Simulation summary

| Formula | Symmetry | System | expt. | Functional | Remark | Result |
|---|---|---|---|---|---|---|
| VPd2 | Immm | -2.4% uniaxial strain along [001] | VPd2 (Immm): a = 2.75, b = 3.751, c = 8.25 Å (diffraction, on the paper's own axes) | DFT-r2SCAN | - | a-axis length 2.714 angstrom; unit cell dimension b 3.839 angstrom; unit cell dimension c 8.064 angstrom; crystal density 10.43 g/cm3; average distance from each atom to its closest neighbor 2.667 angstrom; shortest V–neighbor distance in the first coordination shell 2.699 angstrom |
| monoclinic V10InGa | No. 12 | biaxially strained by +1% in the (100) plane | - | DFT-r2SCAN | - | a-axis length 8.694 angstrom; unit cell dimension b 6.257 angstrom; unit cell dimension c 6.624 angstrom; crystal density 6.806 g/cm3; average distance from each atom to its closest neighbor 2.523 angstrom; shortest Ga–neighbor distance in the first coordination shell 2.678 angstrom |
| BaPb2F6 | Immm | - | - | DFT-r2SCAN | - | a-axis length 4.264 angstrom; unit cell dimension b 6.008 angstrom; unit cell dimension c 12.72 angstrom; crystal density 6.785 g/cm3; average distance from each atom to its closest neighbor 2.566 angstrom |
| trigonal VInSbF6 | No. 143 | - | - | DFT-r2SCAN | - | a-axis length 5.820 angstrom; crystal density 4.070 g/cm3; average distance from each atom to its closest neighbor 2.071 angstrom |
| TaRuFe4 | F-43m | - | - | DFT-r2SCAN | - | a-axis length 6.789 angstrom; crystal density 10.73 g/cm3; average distance from each atom to its closest neighbor 2.536 angstrom |
| monoclinic AgPb2Br5 | No. 15 | at 1.5 gigapascals | AgPb2Br5 (C2/c): a = 16.697, b = 7.053, c = 7.982 Å (crystal structure determination, on the paper's own axes) | DFT-r2SCAN | - | a-axis length 16.50 angstrom; unit cell dimension b 6.994 angstrom; unit cell dimension c 7.959 angstrom; crystal density 6.706 g/cm3; average distance from each atom to its closest neighbor 2.882 angstrom; shortest Pb–neighbor distance in the first coordination shell 2.953 angstrom |
| tetragonal K2SeI4 | No. 139 | - | - | DFT-r2SCAN | - | a-axis length 8.161 angstrom; unit cell dimension c 9.176 angstrom; crystal density 3.612 g/cm3; average distance from each atom to its closest neighbor 3.070 angstrom; shortest Se–neighbor distance in the first coordination shell 2.823 angstrom; longest Se–neighbour distance in the first coordination sphere 2.823 angstrom |
| fluorite-type copper dialuminide | - | - | CuAl2 (θ, tetragonal, I4/mcm): density = 4.34 g/cm³ | DFT-r2SCAN | - | a-axis length 5.735 angstrom; crystal density 4.138 g/cm3; average distance from each atom to its closest neighbor 2.483 angstrom; average distance between Cu and its 8 nearest neighbours 2.483 angstrom |
| orthorhombic HfSn2GeO8 | No. 65 | - | - | DFT-r2SCAN | - | a-axis length 6.624 angstrom; unit cell dimension b 6.644 angstrom; unit cell dimension c 6.269 angstrom; crystal density 7.421 g/cm3; average distance from each atom to its closest neighbor 1.976 angstrom |
| In2AlGaB2N6 | P1 | at 1.5 GPa | - | DFT-r2SCAN | - | a-axis length 5.221 angstrom; unit cell dimension b 5.294 angstrom; unit cell dimension c 5.549 angstrom; crystal density 5.411 g/cm3; average distance from each atom to its closest neighbor 1.630 angstrom; shortest Al–neighbor distance in the first coordination shell 1.826 angstrom |
| monoclinic Ba2HgO2Cl2 | No. 12 | - | - | DFT-r2SCAN | doubtful: two programs disagree under PBEsol | a-axis length 11.99 angstrom |
| orthorhombic In4GaSb5 | No. 44 | - | - | DFT-r2SCAN | - | a-axis length 4.577 angstrom; unit cell dimension b 22.89 angstrom; unit cell dimension c 6.469 angstrom; crystal density 5.576 g/cm3; average distance from each atom to its closest neighbor 2.767 angstrom |
| bixbyite diindium trioxide | - | - | a = 10.117 Å (cubic bixbyite), density = 7.18 g/cm³ (cubic, 298 K) | DFT-r2SCAN | - | a-axis length 10.16 angstrom; crystal density 7.038 g/cm3; average distance from each atom to its closest neighbor 2.141 angstrom |
| rhombohedral discandium trisulfide (Sc2S3) | No. 167 | - | Sc2S3 (Fddd): density = 2.897 g/cm³ (directly measured density) | DFT-r2SCAN | - | a-axis length 6.453 angstrom; unit cell dimension c 17.62 angstrom; crystal density 2.918 g/cm3; average distance from each atom to its closest neighbor 2.555 angstrom |
| wurtzite cadmium(II) telluride | No. 186 | - | a = 4.57, c = 7.47 Å, density = 5.9 g/cm³ (wurtzite, 300 K) | DFT-r2SCAN | - | a-axis length 4.632 angstrom; unit cell dimension c 7.597 angstrom; crystal density 5.647 g/cm3; average distance from each atom to its closest neighbor 2.839 angstrom; shortest Cd–neighbor distance in the first coordination shell 2.839 angstrom; longest Cd–neighbour distance in the first coordination sphere 2.844 angstrom |
| tetragonal Ca2SnBi | No. 123 | - | - | DFT-r2SCAN | - | a-axis length 5.130 angstrom; unit cell dimension c 4.462 angstrom; crystal density 5.768 g/cm3; average distance from each atom to its closest neighbor 3.399 angstrom; average distance between Ca and its 12 nearest neighbours 3.475 angstrom |